Computed values

| Crystal | Symmetry | Case | Method | Remark | Result | expt. |
|---|---|---|---|---|---|---|
| Ba2ZrTiO6 | P4mm | ε_biax = -1% in the (001) plane | PBE | - | lattice constant a 5.752 Å; lattice constant c 4.287 Å; density 5.967 g/cm³; mean distance to the nearest neighbour 2.150 Å; shortest distance from O to its first shell of neighbours 1.804 Å; longest distance from O to its first shell of neighbours 2.183 Å | - |
| Li2TaSbO6 | R3 | - | PET-OMat-S (machine-learned potential) | - | lowest optical phonon at the zone centre (negative if imaginary) 151.1 cm⁻¹ | - |
| Ca2ScNbO6 | P4/mmm | - | RPBE | - | calculated band gap 1.47 eV | - |
| InGaZnO4 | R3m | -3% uniaxial strain along [11-20] | PBEsol | - | lattice constant c 26.01 Å; density 6.421 g/cm³; mean distance to the nearest neighbour 1.978 Å; shortest distance from Ga to its first shell of neighbours 1.895 Å; longest distance from Ga to its first shell of neighbours 1.981 Å; mean transverse strain 1.039 % | InGaZnO4 (amorphous): density 5.9 g/cm³ (film, X-ray reflectivity) |
| HfTiN2 | P-6m2 | - | PET-OMat-S (machine-learned potential) | - | elastic constant C44 86.46 GPa; Poisson's ratio (Hill average) 0.277; longitudinal speed of sound in a polycrystal 6.477 km/s; transverse speed of sound in a polycrystal 3.596 km/s; elastic Debye temperature 541.0 K | - |
| MgHfAgTl | F-43m | - | PET-OMat-S (machine-learned potential) | without LO-TO splitting | highest zone-center phonon frequency 194 cm⁻¹ | - |
| Ba2TiSnO6 | P4/mmm | +3% [110] uniaxial strain | PBEsol | - | hole mass (harmonic mean over directions) 1.107 m_e; energy relative to the unstrained cell 8.945 meV/atom; uniaxial stress, positive in tension 7.341 GPa | - |
| Hf2NbMoN4 | P3m1 | ε_biax = +1.6% in the (0001) plane | PBE | - | volume 11.5 Å³ per atom | - |
| W2MoO9 | Cmmm | - | r2SCAN | - | volume 14.9 Å³ per atom | - |
| Ga2NP | R3m | - | rSCAN | - | density of states within about 0.2 eV of the Fermi level 0.059 states/eV per atom | - |
| wurtzite magnesium telluride | P63mc | - | LDA | - | calculated smallest direct gap 2.277 eV | band gap 3.49 eV (β, wurtzite, direct) |
| FePtNi6 | P4/mmm | under biaxial strain of +1% in the (110) plane, other dimensions fixed | SevenNet-l3i5 (machine-learned potential) | - | energy relative to the unstrained cell 3.501 meV/atom; mean in-plane stress, positive in tension 4.786 GPa | - |
| rutile TiO2 | P42/mnm | -1.5% biaxial strain in the (001) plane | GFN1-xTB (tight binding) | - | hole mass (harmonic mean over directions) 0.806 m_e; energy relative to the unstrained cell 3.339 meV/atom; mean in-plane stress, positive in tension -3.964 GPa | unstrained TiO2 (anatase, I41/amd): hole mass 0.8 m_e |
| HfZr | Pm-3m | - | SevenNet-l3i5 (machine-learned potential) | without LO-TO splitting | highest zone-center phonon frequency 108 cm⁻¹ | - |
| CoNi2Ge6 | Immm | - | vdW-DF-cx | - | density of states within about 0.2 eV of the Fermi level 0.358 states/eV per atom | - |
| TiTaAl2 | Amm2 | ε_biax = +1% in the (010) plane | PBEsol | - | volume 16.3 Å³ per atom | - |
| Mo4SSeTe6 | Pm | -0.5% [010] uniaxial strain | PBE+D3(BJ) | - | calculated smallest direct gap 0.691 eV | - |
| Ag (metallic silver) | Fm-3m | - | PBE | - | bulk modulus 92 GPa | bulk modulus 103.8 GPa (300 K, adiabatic) |
| ScGa2BN4 | P3m1 | - | GW (G₀W₀@PBE) | - | calculated smallest direct gap 3.553 eV | - |
| MnPdCoPt5 | Pmm2 | - | PET-OMat-S (machine-learned potential) | - | lowest optical phonon at the zone centre (negative if imaginary) 71.10 cm⁻¹ | - |
| SnMoTe4 | P-6m2 | - | rev-vdW-DF2 | - | density 7.171 g/cm³; mean distance to the nearest neighbour 2.917 Å; lattice constant a 3.609 Å; lattice constant c 14.88 Å; mean distance from the Te site to its 3 nearest neighbours 2.917 Å | - |
| NaCuO | I4/mmm | +1.5% [100] uniaxial strain | PBE | - | volume 15.8 Å³ per atom | unstrained NaCuO (I4/mmm): volume 15.27 Å³/atom (diffraction) |
| WCrO6 | P4cc | - | rSCAN | - | calculated band gap 0.15 eV | - |
| Al8Se5S3 | P3m1 | - | LDA | doubtful: it includes the strain energy of another functional's geometry | formation energy -0.81 eV per atom | - |
| WS2 (tungsten(IV) sulfide) | P63/mmc | ε_biax = -2% in the (0001) plane | LDA | - | volume 16.6 Å³ per atom | unstrained WS2 (P63/mmc): volume 17.68 Å³/atom (diffraction) |
| SrSnSe2Te | - | 2D sheet | r2SCAN | - | density of states within about 0.2 eV of the Fermi level 1.010 states/eV per atom | - |
| SnMoS4 | P-6m2 | ε_biax = +2.4% in the (0001) plane | r2SCAN+rVV10 | - | energy relative to the unstrained cell 16.91 meV/atom; mean in-plane stress, positive in tension 5.432 GPa | - |
| ZnHgTe2 | P-4m2 | ε_biax = +1% in the (001) plane | WC | - | volume 31.2 Å³ per atom | - |
| Pb3P2As4Cl4 | P3m1 | - | r2SCAN+rVV10 | doubtful: it includes the strain energy of another functional's geometry | formation energy -0.20 eV per atom | - |
| CuCl2 (copper dichloride) | - | 2D sheet | PBEsol | - | net magnetic moment 0.00 μB per atom | - |
| Co2RuPdSi8 | Pmm2 | - | MACE-MPA-0 (machine-learned potential) | without LO-TO splitting | highest zone-center phonon frequency 364 cm⁻¹ | - |
| Sr7CaHf8O24 | Pm-3m | - | PBE | doubtful | hole mass (harmonic mean over directions) 1.264 m_e | - |